Q: What does HSE06+D3(BJ) give for Zr_Hf (q = 0) (site 4 of 4) in Hf4ZrS8Te2 (P3m1, #156) (cell size N_atoms = 45) (remark: doubtful)?
A: The electronic density of states near the Fermi level (within about 0.4 eV) is 0.173 states/eV per atom.

Q: What does HSE give for RbIO3 (Pmn21, #31)?
A: The computed direct band gap is 4.117 eV.
Measurements on RbIO3 (R3m) find an optical gap of 4.0 eV (at an unstated temperature).

Task: estimate the r²SCAN+D3(BJ)-ATM result for a (11-20) slab of LaAuO (R-3m, #166) (8.1 Å thick film).
Answer: E_vac − E_VBM 3.77 eV

Task: estimate the r²SCAN result for Nb_Mg in MgV2O4 (I41/amd, #141) (1 out of 4) (remark: not the ground state; doubtful: the cell's symmetry or starting geometry may have kept it from a lower structure).
Answer: electronic density of states near the Fermi level (within about 0.4 eV) 0.450 states/eV per atom

Q: What does HSE give for RhPt2Cu4Ni (I4/mmm, #139)?
A: The computed energy gap is 0.00 eV.

Task: estimate the MS-B86bl result for a (001) slab of TaAl6 (I4/mmm, #139) (14.3 Å thick film).
Answer: electronic density of states near the Fermi level (within about 0.2 eV) 0.577 states/eV per atom

Q: What does r²SCAN give for Y substituting for Ca in Ca2CuO3 (Immm) (1 in 10)?
A: The electronic density of states near the Fermi level (within about 0.4 eV) is 0.174 states/eV per atom.

Q: What does GGA-PBEsol give for Be2SbN3 (Cmc21, #36)?
A: The average volume per atom is 9.6 Å³/atom.